When MoTe2 (phase not stated) is measured, the band gap is 1.0 eV (bulk). GW (G₀W₀@PBE) predicts that 3R-MoTe2 in R3m has a calculated band gap of 0.98 eV.

PBE0 gives WSTe in R3m a calculated band gap of 1.55 eV.

LAK gives a freestanding sheet of GeBi₂Te₄ a calculated band gap of 0.59 eV.

In the lab, unstrained PdSe2 (layered pentagonal, Pbca) shows a band gap of 0.49 eV (300 K, photoconductor spectral response). rVV10 predicts that cubic palladium diselenide ((001) biaxial strain, ε∥ = +4.5%, ε⊥ = 0) has a calculated band gap of 0.00 eV.

PBEsol gives Cs2Pb2ClBr5 in Fmm2 (-2.4% biaxial strain in the (010) plane) a calculated band gap of 1.54 eV.

revPBE+D3(BJ) predicts that ordered Ga₀.₇₅In₀.₂₅P in Cm has a calculated band gap of 0.95 eV.

PBEsol0 gives stannous fluoride (SnF₂) in P4₁2₁2 a calculated band gap of 4.91 eV.

WC gives cubic perovskite MoCaO₃ in Pm-3m a calculated band gap of 0.00 eV.

rev-vdW-DF2 predicts that SnGe₃S₂Se₂ in Pm has a calculated band gap of 0.76 eV.

As measured, Sr2TiO4 (K2MgF4-type layered perovskite, I4/mmm) at ambient pressure has a band gap of 3.46 eV (powder, diffuse reflectance spectroscopy). PBEsol gives Ruddlesden-Popper strontium orthotitanate (under 4 GPa) a calculated band gap of 2.01 eV.

HSE06@PBE predicts that α-cesium lead iodide has a calculated band gap of 1.96 eV.

Measurements on Cd0.75Hg0.25Te (alloy, F-43m) find an optical gap of 1.03 eV (film, electrodeposited, annealed at 300 C, optical absorption). r2SCAN predicts that ordered Cd₀.₇₅Hg₀.₂₅Te in P3m1 has a calculated band gap of 0.56 eV.

LDA predicts that a freestanding sheet of antimony (Sb) has a calculated band gap of 0.00 eV.

Experimentally, unstrained In3PAs2 (alloy, F-43m) has a band gap of 0.7 eV (0 K, transmission edge and photoluminescence). HSE06 predicts that In₃PAs₂ in Pmm2 (biaxial ε∥ = -2%, (001) plane) has a calculated band gap of 0.69 eV.

GW (G₀W₀@PBE) gives the sodium lithium fluoride Na₂LiF₃ in P-3m1 (biaxial ε∥ = +2%, (0001) plane) a calculated band gap of 10.61 eV.

When In2O3 (R-3c) is measured, the optical gap is 3.7 eV (corundum (α)). HSE03 predicts that rh-indium oxide has a calculated band gap of 2.20 eV.

LDA gives CdSn2GeO4 in Cm a calculated band gap of 0.61 eV.

Measurements on CoAl (Pm-3m) find a band gap of 0 eV (metallic, no gap). PW91 gives cobalt aluminide (CoAl) in P2₁3 a calculated band gap of 0.00 eV.

revPBE gives Ti2GeO6 in C222 a calculated band gap of 3.60 eV.

PBEsol predicts that the scandium indium aluminum nitride Sc₂In₂AlN₅ in C2/m (uniaxial ε_[010] = +1.5%, ε⊥ = 0) has a calculated band gap of 1.50 eV.

HSE06@PBE predicts that AlGa₂PAs₂ in C2 ((001) biaxial strain, ε∥ = +2.25%, ε⊥ = 0) has a calculated band gap of 1.66 eV.

When InGaO3 (β-Ga2O3 type, C2/m) at ambient pressure is measured, the band gap is 3.3 eV (approximate). PBE0@PBE predicts that the indium gallium oxide InGaO₃ in I4/mcm (under 3 GPa) has a calculated band gap of 2.40 eV.

Experiment gives InAs0.5Sb0.5 (alloy, zinc blende, F-43m) a band gap of 0.11 eV (film, 5 K, magneto-infrared transmission). HSE06 gives ordered InAs₀.₅Sb₀.₅ in P3m1 (biaxial ε∥ = +3%, (0001) plane) a calculated band gap of 0.00 eV.

PBE0@PBE gives the cadmium tin oxide CdSnO₂ in P4mm a calculated band gap of 1.70 eV.